First-principles data

PBE+D3(BJ) run on MoReS4 (molybdenum rhenium sulfide) (C2/m, #12), atomically thin sheet, number of layers: 1 finished: work function = 4.47 eV
MACE-MPA-0+D3(BJ) (machine-learned potential) run on As2Ga6P3Sb (Cm, #8) finished: formation energy = -0.31 eV per atom
DFT-PBEsol run on Sn4As3 (tin arsenide) (R-3m, #166) finished: formation energy = -0.10 eV per atom
PET-OMat-S+D3(BJ) (machine-learned potential) run on SSeW (R3m, #160), atomically thin sheet, 4 layers thick finished: cleavage energy = 0.58 J/m²
DFT (LDA) run on ilmenite CdSnO3 (R-3), (0001) surface, 14.8 Å film finished: surface energy = 0.74 J/m²
DFT-PBEsol run on ordered Sn0.5Ge0.5O2 (Pnc2, #30) finished: volume = 10.6 Å³ per atom
DFT-HSE06 run on Mg2CdZnO4 (magnesium cadmium zinc oxide) (Pmm2, #25) finished: calculated widest gap near the Fermi level = 2.870 eV, calculated gap between filled and empty levels = 2.870 eV
PET-OMat-S (machine-learned potential) run on ordered Sn0.75Si0.25C (P-43m, #215), P substitutional on Sn, substitution level 1/12 finished: substitution energy = -0.55 eV
PBE+D3(BJ) run on ordered FeSe0.5Te0.5 (P4/nmm, #129), atomically thin sheet, number of layers: 1 (remark: doubtful) finished: density of states within about 0.2 eV of the Fermi level = 0.405 states/eV per atom, spin polarisation near the Fermi level = -22.08 %
DFT-PBEsol run on (11-20)-oriented Ge3SiSn2 surface (P3m1, #156), H-capped slab of thickness 8.4 Å finished: surface energy relative to the bulk and H2 molecules = 0.337 J/m²
rSCAN run on HfSe (P-6m2) finished: density of states within about 0.2 eV of the Fermi level = 0.077 states/eV per atom
DFT-PBE run on (11-20)-oriented ordered Mg0.5Zn0.5O surface (R-3m, #166), 6.0-Å-thick slab finished: calculated smallest direct gap = 1.029 eV; vs lab value: Mg0.5Zn0.5O (alloy, P63mc): band gap 4.5 eV (film)